DFT results

We ran DFT (PBE) on SrCaTi2O6 [P4/mmm] and found that its calculated direct band gap is 2.118 eV. We ran hybrid DFT (HSE06) on ordered Si0.5Ge0.5 [No. 51] (at 6 GPa) and found that its calculated direct band gap is 1.064 eV. We ran HSE06@PBE on 2H-SSeW (+2% (0001) biaxial strain, out-of-plane dimension fixed) and found that its calculated direct band gap is 1.867 eV. In experiments on SSeW (alloy, P63/mmc), the optical gap is 1.77 eV (1 layer, micro-photoluminescence peak). When ScBiAl2O6 (scandium bismuth aluminum oxide) [No. 146] is calculated with DFT (PBEsol), the calculated direct band gap is 2.834 eV.